DFT results

HSE06 gives tetragonal ordered Ti0.5Zr0.5MoSi (I4mm) (on the lattice of TiZrTa2Si2) a density of electronic states g(E) within roughly 0.2 eV on either side of the Fermi level of 0.413 states/eV per atom.
HSE06 predicts that tetragonal Ir5Al4Ge (P4/mmm) (-2% uniaxial strain along [110]) has a density of electronic states g(E) within roughly 0.2 eV on either side of the Fermi level of 0.183 states/eV per atom and a uniaxial stress (+ tensile, − compressive) of -6.201 GPa.
WC gives trigonal SrLaAg2Ga2 (P-3m1) (+1.2% uniaxial strain along [11-20]) a density of electronic states g(E) within roughly 0.2 eV on either side of the Fermi level of 0.931 states/eV per atom.
PBEsol gives rhombohedral LaPdAg2 (R3m) a density of electronic states g(E) within roughly 0.2 eV on either side of the Fermi level of 0.531 states/eV per atom and an average vF of 4.885 10⁵ m/s.
LDA predicts that monoclinic WTa2S2Se4 (Cm) has a density of electronic states g(E) within roughly 0.2 eV on either side of the Fermi level of 0.235 states/eV per atom.
PBEsol predicts that tetragonal LaIrAs (I4_1md) (+2% biaxial strain in the (100) plane, other dimensions held) has a density of electronic states g(E) within roughly 0.2 eV on either side of the Fermi level of 0.581 states/eV per atom, a strain energy per atom of 15.41 meV atom⁻¹ and an average in-plane stress (tensile positive) of 5.458 GPa.
HSE06 gives MgIrCuGa (F-43m) a density of electronic states g(E) within roughly 0.2 eV on either side of the Fermi level of 0.302 states/eV per atom, an average vF of 9.770 10⁵ m/s, a GH of 36.45 GPa, an E_Hill of 100.8 GPa, an elastic tensor component C11 of 154.9 GPa and an elastic tensor component C12 of 137.9 GPa.
HSE06 gives RhNiCuSn (F-43m) (on the lattice of RhNiCuGa) (remark: doubtful: the cells may be in different spin or electronic states, so their differences needn't come from the stated change) a density of electronic states g(E) within roughly 0.2 eV on either side of the Fermi level of 0.264 states/eV per atom, a spin polarization near the Fermi level of 29.69 % and a maximum spin magnetic moment on a single atom of 0.306 Bohr magnetons.
r2SCAN+D3(BJ) predicts that WVS3Te (P3m1) has a density of electronic states g(E) within roughly 0.2 eV on either side of the Fermi level of 0.244 states/eV per atom, a spin polarization near the Fermi level of -12.30 % and a maximum spin magnetic moment on a single atom of 1.107 Bohr magnetons.
vdW-DF-C09 predicts that orthorhombic CuPt3 (Pmmm) has a density of electronic states g(E) within roughly 0.2 eV on either side of the Fermi level of 1.342 states/eV per atom and an average vF of 2.729 10⁵ m/s.
BEEF-vdW gives tetragonal CaMgAu2Al (I-4m2) a density of electronic states g(E) within roughly 0.2 eV on either side of the Fermi level of 0.503 states/eV per atom.
PBEsol predicts that rhombohedral ordered Ga0.6Al0.4As0.2Sb0.8 (R3m) has a density of electronic states g(E) within roughly 0.2 eV on either side of the Fermi level of 0.037 states/eV per atom.
PBEsol predicts that hexagonal PdAgO2 (P6_3/mmc) has a density of electronic states g(E) within roughly 0.2 eV on either side of the Fermi level of 0.713 states/eV per atom.
HSE06 gives tetragonal Ti4RuCu (P4/mmm) a density of electronic states g(E) within roughly 0.2 eV on either side of the Fermi level of 0.472 states/eV per atom, a GH of 77.20 GPa, an E_Hill of 197.8 GPa, an elastic tensor component C11 of 292.1 GPa, an elastic tensor component C12 of 80.91 GPa and an elastic tensor component C13 of 109.4 GPa.
r2SCAN gives cubic TiRu3 (Pm-3m) (on the lattice of TiCo3) a density of electronic states g(E) within roughly 0.2 eV on either side of the Fermi level of 0.776 states/eV per atom and an average vF of 6.136 10⁵ m/s.
PBEsol+SOC gives MnNi3Ga2 (P-3m1) a density of electronic states g(E) within roughly 0.2 eV on either side of the Fermi level of 0.606 states/eV per atom, a maximum spin magnetic moment on a single atom of 3.336 Bohr magnetons and a max. abs. orbital moment on a single atom of 0.015 Bohr magnetons.
HSE12s predicts that tetragonal ZrCuAg2 (I-4m2) (on the lattice of ZrAuAg2) has a density of electronic states g(E) within roughly 0.2 eV on either side of the Fermi level of 0.598 states/eV per atom and an average vF of 4.331 10⁵ m/s.
r2SCAN predicts that tetragonal LaCoSb2 (P4/nmm) has a density of electronic states g(E) within roughly 0.2 eV on either side of the Fermi level of 0.538 states/eV per atom, a spin polarization near the Fermi level of -28.50 % and a maximum spin magnetic moment on a single atom of 1.319 Bohr magnetons.
r2SCAN gives NbW3RuC5 (P3m1) a density of electronic states g(E) within roughly 0.2 eV on either side of the Fermi level of 0.244 states/eV per atom.
TM predicts that orthorhombic platinum monoboride (Cmcm) (on the lattice of NiB) has a density of electronic states g(E) within roughly 0.2 eV on either side of the Fermi level of 0.171 states/eV per atom and an average vF of 8.820 10⁵ m/s.
WC predicts that tetragonal CaAuZn2Si (I4mm) has a density of electronic states g(E) within roughly 0.2 eV on either side of the Fermi level of 0.316 states/eV per atom.
HSE06 gives rhombohedral Ti3Mo4 (R-3m) a density of electronic states g(E) within roughly 0.2 eV on either side of the Fermi level of 0.904 states/eV per atom.
In the lab, unstrained Cu (Fm-3m) shows a plasma energy of 8.8 eV (by fitting optical data). LDA predicts that fcc copper (+2% uniaxial strain along [110], other dimensions held) has a density of electronic states g(E) within roughly 0.2 eV on either side of the Fermi level of 0.280 states/eV per atom, an average vF of 11.50 10⁵ m/s, an unscreened plasma energy averaged over polarisation directions of 9.397 eV, a bulk resistivity × MFP, directional mean of 6.444 10⁻¹⁶ Ω m², a strain energy per atom of 4.064 meV atom⁻¹ and a uniaxial stress (+ tensile, − compressive) of 5.853 GPa.
HISS+SOC gives TiAuIn2 (P4/mmm) a density of electronic states g(E) within roughly 0.2 eV on either side of the Fermi level of 0.447 states/eV per atom and an average vF of 5.481 10⁵ m/s.
AM05+U predicts that YGeS (P4/nmm) has a density of electronic states g(E) within roughly 0.2 eV on either side of the Fermi level of 0.335 states/eV per atom.
WC gives cubic K2NaAgF6 (Fm-3m) (on the lattice of K2NaCuF6) (remark: doubtful: a missing or small moment may come from starting with too little spin, or none) a density of electronic states g(E) within roughly 0.2 eV on either side of the Fermi level of 0.867 states/eV per atom.
HISS gives δ-AuSn (+2% uniaxial strain along [1-100]) a density of electronic states g(E) within roughly 0.2 eV on either side of the Fermi level of 0.302 states/eV per atom, an average vF of 11.97 10⁵ m/s, a strain energy per atom of 0.149 meV atom⁻¹ and a uniaxial stress (+ tensile, − compressive) of 0.594 GPa.
r2SCAN+SOC gives orthorhombic Pd2Cd5Cu (Cmmm) (on the lattice of Pd2Cd5Au) a density of electronic states g(E) within roughly 0.2 eV on either side of the Fermi level of 0.317 states/eV per atom.
AM05 gives orthorhombic Si4CGe3 (Amm2) (at 3 GPa) a density of electronic states g(E) within roughly 0.2 eV on either side of the Fermi level of 0.078 states/eV per atom.
r2SCAN gives tetragonal YRuPdSi2 (I-4m2) a density of electronic states g(E) within roughly 0.2 eV on either side of the Fermi level of 0.430 states/eV per atom, an unscreened plasma energy averaged over polarisation directions of 4.154 eV, an ab-plane unscreened plasma frequency of 3.607 eV, a c-axis unscreened plasma energy of 5.073 eV, a bulk resistivity × MFP, directional mean of 15.80 10⁻¹⁶ Ω m² and a basal-plane ρλ of 18.84 10⁻¹⁶ Ω m².
HSE06 gives β-WB (Cmcm) (-0.5% uniaxial strain along [001]) a density of electronic states g(E) within roughly 0.2 eV on either side of the Fermi level of 0.325 states/eV per atom and an average vF of 7.664 10⁵ m/s.
BEEF-vdW predicts that orthorhombic NbWTa2Si4 (Pmm2) has a density of electronic states g(E) within roughly 0.2 eV on either side of the Fermi level of 0.476 states/eV per atom.